With HSE06 hybrid DFT, we obtain for AgSbS (C2/m) (at 3 GPa) a volume of 22.9 Å³/atom.
With HSE06 hybrid DFT, we obtain for TaWZr2C4 (P2/m) a volume of 11.6 Å³/atom.
Calculations on Zn2Sn2AsBiSb2 (C2) with r2SCAN meta-GGA yield a volume of 30.6 Å³/atom.
Calculations on MgCd3Te4 (P3m1) with TM yield a volume of 34.1 Å³/atom.
Calculations on MgHg2Zn3Se6 (P3m1) with HSE06 hybrid DFT yield a volume of 25.7 Å³/atom.
Calculations on TiTaAl2 (P2/m) with r2SCAN meta-GGA yield a volume of 16.8 Å³/atom.
Calculations on Ba3Lu4O9 (R32) (+1% biaxial strain in the (0001) plane) with SevenNet-0 (machine-learned potential) yield a volume of 16.6 Å³/atom. Experimentally, unstrained Ba3Lu4O9 (R3) has a volume of 16.24 Å³/atom (diffraction).
With r2SCAN+rVV10, we obtain for Sr3Bi2Se6 (R-3m) a volume of 29.8 Å³/atom.
Calculations on Ba2Pb3SnS6 (C2) with WC yield a volume of 27.8 Å³/atom.
Calculations on AuGeAs2 (C2/m) (under 5 GPa pressure) with GGA-PBEsol yield a volume of 18.5 Å³/atom.
Calculations on Ga2SbS4 (I4/m) (ε_biax = +1.6% in the (001) plane) with mBEEF yield a volume of 26.3 Å³/atom.
With MACE-MPA-0 (machine-learned potential), we obtain for Li3LuSc2Te6 (P-31m) a volume of 26.5 Å³/atom.
Calculations on LiRuO3 (P21/m) with optPBE-vdW yield a volume of 11.8 Å³/atom.
Calculations on Ba2GeSe4 (Ama2) with GGA-PBEsol yield a volume of 31.3 Å³/atom. When Ba2GeSe4 (P21/m) is measured, the volume is 30.72 Å³/atom (diffraction).
Calculations on LiCo2P2 (I4/mmm) with DFT-LDA yield a volume of 11.9 Å³/atom.
With PET-MAD-S 1.6 (machine-learned potential), we obtain for Sr2Hf3S8 (C2/m) (under 2 GPa pressure) a volume of 24.6 Å³/atom.
Calculations on LiNbO2 (P63/mmc) (+2.4% biaxial strain in the (11-20) plane) with GGA-PBEsol yield a volume of 9.8 Å³/atom. Experimentally, unstrained LiNbO2 (P63/mmc) has a volume of 9.66 Å³/atom (diffraction).
With SevenNet-0 (machine-learned potential), we obtain for strontium zirconate (C2/m) a volume of 15.9 Å³/atom. As measured, SrZrO3 (Pnma) has a volume of 13.79 Å³/atom (diffraction).
Calculations on LaBiAl2O6 (Imm2) (-1.5% uniaxial strain along [100]) with DFT-LDA yield a volume of 10.5 Å³/atom.
With r2SCAN+D3(BJ), we obtain for NbMo3S8 (R3m) a volume of 18.0 Å³/atom.
Calculations on Ni5Al3 (Cmmm) with DFT-LDA yield a volume of 11.0 Å³/atom.
With vdW-DF3-opt1, we obtain for SrAg2S2 (P-3m1) a volume of 21.5 Å³/atom.
With GGA-PBEsol, we obtain for TaZr3Ti2N6 (P-3m1) a volume of 10.7 Å³/atom.
With HSE12, we obtain for Lu3AuO6 (P-1) a volume of 12.9 Å³/atom.
With HSE06 hybrid DFT, we obtain for Cd3Mg3S5Te (P3m1) a volume of 25.5 Å³/atom.
Calculations on CaPt2GaGe (I4mm) with HSE06 hybrid DFT yield a volume of 18.7 Å³/atom.
With HSE06 hybrid DFT, we obtain for Sc2InN3 (P-3m1) (at 2 GPa) a volume of 11.6 Å³/atom.
With TM, we obtain for iron monosilicide (Pm-3m) a volume of 10.2 Å³/atom.
Calculations on TaV5Pd4 (Cmmm) with r2SCAN+SOC yield a volume of 14.4 Å³/atom.
Calculations on Ge3Si (R3m) (ε_biax = +1% in the (0001) plane) with rMS-RPBEl yield a volume of 22.8 Å³/atom.
Calculations on B3PAsSb (Imm2) with vdW-DF yield a volume of 15.3 Å³/atom.
With HISS, we obtain for MgLa2GaN (P4/mmm) a volume of 22.7 Å³/atom.